Simulation summary

[PBE] cubic LaScO₃: energy of formation = -3.34 eV/atom
[PBE] layered hexagonal AlN (P6₃/mmc, No. 194), under uniaxial strain of +2.4% in the [0001] direction, other dimensions fixed: computed band gap = 3.02 eV; vs experimental value: unstrained AlN (2H, P63mc): band gap = 6.2 eV (300 K)
[HSE06] CdSnS₂ (P6̄m2, No. 187): computed band gap = 0.00 eV
[rev-vdW-DF2] Bi₂S₃ (R3̄m, No. 166), (0001) plane strained biaxially by +0.75%: volume = 26.2 Å³/atom; vs experimental value: unstrained Bi2S3 (Pnma): volume = 25.35 Å³/atom (diffraction)
[PBE+U] Gd₂SCl₄ (C2/c, No. 15): lattice constant a = 15.43 Å, lattice constant b = 6.425 Å, lattice constant c = 6.974 Å, β of the conventional cell = 98.00 °
[PBEsol] WTeO₆ (P4/mmm, No. 123): volume = 13.6 Å³/atom
[r2SCAN] LuVS₄ (I4₁/amd, No. 141): mean electron mass = 0.60 m_e
[r2SCAN] MoP (P-6m2), -2% biaxial strain in the (10-10) plane: lowest optical phonon at the zone centre (negative if imaginary) = 414.8 cm⁻¹
[r2SCAN+rVV10] Mo₃RuCN₃ (P3m1, No. 156): volume = 10.1 Å³/atom
[PBEsol] Ta₂WMo₂ (Fmmm, No. 69), (001) plane strained biaxially by -1.5%: longest distance from W to its first shell of neighbours = 2.739 Å, strain normal to the (001) plane = 1.458 %
[PBEsol] PbZrO₃ (P4mm, No. 99), (001) plane strained biaxially by -1%: strain normal to the (001) plane = 1.192 %
[LAK] Sc₂VS₄Cl₂ (I4/mmm, No. 139): largest spin moment on one atom = 1.156 μB